revTPSS run on tetragonal platinous sulfide finished: cell parameter a = 3.481 Å, cell length c = 6.134 Å [lab value: a = 3.47, c = 6.11 Å (X-ray powder diffraction)]
revPBE run on Ga₄Bi₂O₉ in Pbam, orthorhombic finished: cell parameter a = 8.148 Å, b-axis length = 8.540 Å, cell length c = 6.043 Å [lab value: a = 7.46, b = 8.058, c = 5.747 Å (293 K, diffraction, on the paper's own axes)]
HSE06 hybrid DFT run on CsIO₃ (caesium iodate) in R3m, rhombohedral finished: cell parameter a = 6.666 Å, cell length c = 8.253 Å [lab value: a = 6.605 Å]
DFT (PBEsol) run on orthorhombic silicon monophosphide finished: cell parameter a = 3.505 Å, b-axis length = 20.420 Å, cell length c = 13.627 Å [lab value: a = 3.526, b = 20.563, c = 13.666 Å (293 K, diffraction, on the paper's own axes)]
revTPSS run on RbBa2P5O15 in Pc finished: cell parameter a = 8.789 Å, b-axis length = 7.404 Å, cell length c = 14.071 Å, unit-cell angle β = 128.72 °
RPBE run on AlSc₂ in P6₃/mmc, hexagonal finished: cell parameter a = 4.944 Å, cell length c = 6.230 Å [lab value: a = 4.888, c = 6.166 Å (Ni2In type, powder, X-ray diffraction)]
HSE06+D3 run on AlB2-type NbB2 in P6/mmm finished: cell parameter a = 3.066 Å, cell length c = 3.248 Å [lab value: a = 3.089, c = 3.3 Å (ε, AlB2 type)]
MS2 run on Heusler InMnNi₂ finished: cell parameter a = 5.998 Å [lab value: a = 6.068 Å (L2_1)]
r2SCAN+D4 run on half-Heusler MnPtSn in F-43m finished: cell parameter a = 6.188 Å [lab value: a = 6.263 Å (diffraction)]
optB88-vdW run on Mn₂Nb Laves phase finished: cell parameter a = 4.799 Å, cell length c = 7.906 Å [lab value: a = 4.89, c = 7.997 Å (C14 Laves, MgZn2-type, 300 K, single crystal XRD)]
r2SCAN-L run on full-Heusler GaHfPd₂ finished: cell parameter a = 6.409 Å
vdW-DF-cx run on vulcanite CuTe in Pmmn finished: cell parameter a = 3.176 Å, b-axis length = 3.974 Å, cell length c = 6.954 Å [lab value: a = 3.15 Å (powder X-ray diffraction, on the paper's own axes)]
rVV10 run on Ba6Al4(B6O13)(B6O14)(BO3)2 in P-1 finished: cell parameter a = 7.073 Å, b-axis length = 13.953 Å, cell length c = 14.838 Å, unit-cell parameter α = 86.38 °, unit-cell angle β = 89.08 °, γ = 83.34 °
optB86b-vdW run on C14 ScFe2 in P63/mmc finished: cell parameter a = 4.852 Å, cell length c = 7.967 Å [lab value: a = 4.954, c = 8.104 Å (powder, energy-dispersive XRD at zero pressure)]
r2SCAN meta-GGA run on monoclinic dibarium titanate finished: cell parameter a = 6.148 Å, b-axis length = 7.682 Å, cell length c = 11.873 Å, unit-cell angle β = 117.45 °
DFT (PBEsol) run on calcite-type nickelous carbonate finished: cell parameter a = 4.574 Å, cell length c = 14.508 Å [lab value: a = 4.598, c = 14.723 Å (calcite type, 299 K, X-ray diffraction)]